Ba2LaNbO6 (C2/m) | HSE06 | computed band gap Eg 4.48 eV
C₃Hf₂Ta (#139), neutral hafnium vacancy, 30-atom cell, μi = μi(pure element) | SevenNet-l3i5 (machine-learned potential) | formation enthalpy 6.99 eV
Ge₅Si (#156), neutral germanium-on-silicon antisite defect, 24-atom host supercell, Ge-rich regime | AM05 | formation enthalpy 0.07 eV
Ga₄Se₃Te (#156), neutral tellurium vacancy, calculated in a cell of 32 atoms | PBE0@PBE | computed maximum gap around the Fermi energy 1.136 eV | computed energy gap between occupied and unoccupied states 1.136 eV
GaInSe₃ (#161) | GGA-PBE (remark: doubtful) | density of states within about 0.2 eV of the Fermi energy 0.032 states/eV per atom
GeHf₂O₆ (#21) | GGA-PBE | V/N 22.4 Å³/atom
CdS₂Sn (#160) | PET-OMat-S+D3(BJ) (machine-learned potential) | elastic tensor component C11 15.92 GPa | elastic tensor component C12 -6.36 GPa | elastic tensor component C13 -1.97 GPa | elastic tensor component C33 23.31 GPa | elastic tensor component C44 0.25 GPa
(11-20)-oriented C₂SiW surface (#156), 9.3-Å-thick slab | PET-OMAD-S (machine-learned potential) | γ_surf 2.10 J/m²
Zn2AsBr (R3m), (11-20) surface, 8.1 Å film | PBE+D3 | conduction band minimum below the vacuum level 3.93 eV
AlAsGa₂P₂ (#156), neutral interstitial gallium, 24-atom cell, μi = μi(pure element) | PBE+D3 (remark: doubtful: it includes the strain energy of another functional's geometry) | formation enthalpy 3.12 eV
Hf₂Pt₂SSe₃Te₄, two-dimensional structure | GGA-PBE | ΔEf -0.67 eV per atom
(010)-oriented N₃Ti₂Zr surface (#71), 8.7-Å-thick slab | r²SCAN (remark: doubtful: it includes the strain energy of another functional's geometry) | γ_surf 1.46 J/m²
O₈Pb₂SiSn (#3) | PBE0@PBE | computed band gap Eg 2.17 eV
(110)-oriented zinc-blende GaP surface (#216), 3.9-Å-thick slab | HSE06@PBE | computed minimum vertical band gap 2.816 eV; vs experiment: bulk GaP (F-43m): smallest direct gap = 2.76 eV (E0 transition)
L12 Pd₃Sc (#221), aluminum substituting for palladium, 1 in every 24 substituted | GGA-PBEsol | density of states within about 0.4 eV of the Fermi energy 0.332 states/eV per atom
(010)-oriented Al₂As₂In₃P₃ surface (#8), 8.2-Å-thick slab | HSE06@PBE | valence band maximum below the vacuum level 5.68 eV
(110)-oriented B2 AlRu surface, 6.3-Å-thick slab | GGA-PBE (remark: doubtful: it includes the strain energy of another functional's geometry) | γ_surf 2.22 J/m²
WNb, (100) film, about 10 Å thick, with Ni for the outermost Nb | LDA | WF 4.17 eV
Mg2Pd3O8 (P63mc), Cu substituting for Pd, 1 in 6 | r²SCAN (remark: doubtful: it includes the strain energy of another functional's geometry) | substitution energy 0.65 eV
BiLuOS₂ (#129) | HSE06@PBE | computed band gap Eg 1.13 eV
(001)-oriented barite-type ClKO₄ surface, 10.9-Å-thick slab | GGA-PBEsol | computed band gap Eg 5.68 eV; vs experiment: bulk ClKO4 (Pnma): band gap = 6.0 eV (approximate value)
CoNiPt (#156), neutral cobalt-on-nickel antisite defect, calculated in a cell of 27 atoms | GGA-PBE | density of states within about 0.4 eV of the Fermi energy 1.171 states/eV per atom | electron spin polarization in an energy window around EF -66.23 % | total spin moment per cell 26.02 μ_B | maximum local spin moment 1.935 μ_B
HfO₈Si₃ (#71) | GGA-PBEsol | density ρ 5.982 g cm⁻³ | ⟨dNN⟩ 1.808 Å | unit cell dimension a 5.693 Å | length of lattice vector b 6.037 Å | lattice parameter c 6.313 Å | mean interatomic distance between silicon and its 6 nearest neighbouring atoms 1.825 Å
AlGa₃In₂N₆ (#12) | GGA-PBE (remark: doubtful: the cell and its end members may not have kept one structure) | mixing energy relative to InGaN₂ and AlGaN₂ in the R-3m structure 46.85 meV per atom
Cd₂GeLi₄O₈Si (#6), neutral lithium vacancy (site 1 of 2), calculated in a cell of 32 atoms | GGA-PBEsol | average outward displacement of the defect's nearest neighbors 0.151 Å | maximum atomic displacement in the host lattice 0.228 Å
tetragonal ClLaO, fluorine substituting for oxygen, 1 in every 8 substituted | GGA-PBE | substitution energy 1.17 eV
Cu2Sb-type MnAlGe (P4/nmm), (100) surface, 3.8 Å film | GGA-PBE | computed band gap Eg 0.00 eV; vs experiment: bulk MnAlGe (P4/nmm): band gap = 0 eV (metallic, no gap)
O₃PbS₃Sb₂ (#8), germanium substituting for antimony, 1 in every 6 substituted | HSE06@PBE (remark: doubtful) | computed maximum gap around the Fermi energy 1.255 eV
rock-salt RbCl (Fm-3m), (001) surface, 13.1 Å film | GGA-PBEsol | film thickness t from the outermost nuclear positions 9.793 Å | minimum nearest-neighbour distance 3.237 Å
CuNiZn₂ (#47), neutral zinc vacancy, calculated in a cell of 32 atoms | GGA-PBEsol | average outward displacement of the defect's nearest neighbors -0.040 Å | maximum atomic displacement in the host lattice 0.155 Å
zinc-blende GeSi, gallium substituting for silicon, 1 in every 16 substituted | GGA-PBE | substitution energy 0.14 eV
GeSi₇ (#8), indium substituting for germanium, 1 in every 4 substituted | WC (remark: doubtful: it includes the strain energy of another functional's geometry) | substitution energy 1.16 eV